DFT results

According to r²SCAN, Fe2Pd2Pt (space group I4/mmm) has a cell volume per atom of 14.1 Å³/atom.

When MgAl2(AsO4)2(OH)2·8H2O (P-1) is measured, the volume is 8.80 Å³/atom (diffraction). According to r²SCAN, MgAl2(AsO4)2(OH)2·8H2O (space group P-1) has a cell volume per atom of 8.5 Å³/atom.

At the r2SCAN+rVV10 level, SnSF2 (space group P3121) shows a cell volume per atom of 16.9 Å³/atom.

Measurements on Ba5Ru2O10 (P63/mmc) find a volume of 16.32 Å³/atom (293 K, diffraction). At the r²SCAN level, barium ruthenium oxide (Ba5Ru2O10) (space group P63/mmc) shows a cell volume per atom of 16.2 Å³/atom.

At the r2SCAN+rVV10 level, ScAs3Se6 (space group C2/c) shows a cell volume per atom of 25.4 Å³/atom.

According to r²SCAN, calcium ruthenium oxide (CaRuO4) (space group I41/amd) has a cell volume per atom of 14.7 Å³/atom.

According to r²SCAN, the Nb-Ru-Rh-Pt compound Nb2RuRh4Pt (space group I4/mmm) has a cell volume per atom of 14.6 Å³/atom.

According to r²SCAN, barium zinc selenide (Ba2Zn3Se5) (space group Cm) has a cell volume per atom of 27.7 Å³/atom.

At the r²SCAN level, Rh5AuC4 (space group P-3m1) shows a cell volume per atom of 11.7 Å³/atom.

According to r²SCAN, Li3Fe4As4 (space group P4mm) has a cell volume per atom of 16.6 Å³/atom.

At the r²SCAN level, Sc4N (space group C2/m) shows a cell volume per atom of 19.3 Å³/atom.

According to r2SCAN+U+rVV10, Mn2SnSiO6 (space group Pna21) has a cell volume per atom of 11.9 Å³/atom.

At the r²SCAN level, Zr2SiN4 (space group Cmce) shows a cell volume per atom of 12.2 Å³/atom.

In experiments on CaCO3 (C2/c), the volume is 12.03 Å³/atom (diffraction). According to r²SCAN, CaCO3 (space group C2/c) has a cell volume per atom of 11.1 Å³/atom.

According to r2SCAN+rVV10, Ti3Cu3Sb4 (space group R-3m) has a cell volume per atom of 19.4 Å³/atom.

According to r2SCAN+rVV10, Mg5SiP2 (space group C2) has a cell volume per atom of 21.5 Å³/atom.